Calculated properties

At the r2SCAN level, Fe2CoB2 (space group Immm) shows a net spin moment of 1.0 Bohr magnetons per atom.

At the SCAN+rVV10 level, Au5AgSb (space group P4/mmm) (-4.5% (100) biaxial strain, out-of-plane dimension fixed) shows a theoretical band gap Eg of 0.0 eV.

According to PET-OMat-S (machine-learned potential), WCu5 (space group P-62m) has a volume of 13 Å³/atom.

According to PBEsol, rubidium tribromide (space group R-3m) (with the lattice vectors of KBr3) has a C11 of 11.14 GPa, a C12 of 14.34 GPa, a C13 of 14.06 GPa, a C33 of 22.70 GPa and a C44 of -1.61 GPa.

At the PBEsol level, Sr2RhMnN (space group P4/mmm) shows a density of 5.348 g cm⁻³, a mean nearest-neighbour (NN) spacing of 2.478 Å, a lattice parameter a of 5.345 Å, a c of 3.772 Å and a ⟨d⟩ from the Mn site to its 8 NNs of 3.271 Å.

At the HSE06 level, niobium iron antimonide (space group P6_3mc) (with the lattice vectors of HfFeSb) shows a theoretical band gap Eg of 0.3 eV. In experiments on unstrained NbFeSb (F-43m), the band gap is 0.41 eV (room-temperature FTIR reflectance).

According to r2SCAN+D4, Cs2NaBi (space group P6_3/mmc) has a formation energy per atom of -0.5 eV per atom.

At the r2SCAN level, Ir5Pd (space group P4/mmm) shows a theoretical band gap Eg of 0.0 eV.